Calculated properties

compound & space group & case & method & remark & result & experiment \\
\hline
Heusler InPd2Sc & Fm-3m & - & HSE06 hybrid DFT & - & cell volume per atom 17.5 Å³ per atom & - \\
NiRh3Mg4 & R-3m & - & revTPSS & - & cell volume per atom 14.5 Å³ per atom & - \\
Rh3IrFe & Cm & - & PET-OMat-S (machine-learned potential) & not the ground state & formation enthalpy -0.04 eV atom⁻¹ & - \\
KN3 & R-3m & under +2.25% shear between [1-100] and [11-20] & r2SCAN+D3(BJ)-ATM & without LO-TO splitting & highest phonon wavenumber at q = 0 (without LO–TO splitting) 2152 1/cm & unstrained KN3 (I4/mcm): highest zone-centre phonon = 2002 cm⁻¹ (infrared) \\
CSe2 & Cmce & P = 4.5 GPa & r2SCAN+D3(BJ) & - & cell volume per atom 22.0 Å³ per atom & - \\
Ni3Ta4 & P6/mmm & - & EAM (force field) & - & wavenumber of the lowest-lying optical phonon at the Brillouin zone centre (negative if imaginary) 70.90 1/cm & - \\
PdSiF6 & R-3m & - & DFT (PBEsol) & doubtful & cell volume per atom 22.5 Å³ per atom & - \\
ZnBaO2 & R-3m & - & r2SCAN meta-GGA & - & direction-averaged lattice contribution to the thermal conductivity at room temperature 7.747 W/(m K); κ_lat ⊥ c at room temperature 6.744 W/(m K); lattice thermal conductivity κL along c at room temperature 9.753 W/(m K); isotropic average of the lattice thermal conductivity tensor at room temperature in the absence of isotopic disorder 7.811 W/(m K) & - \\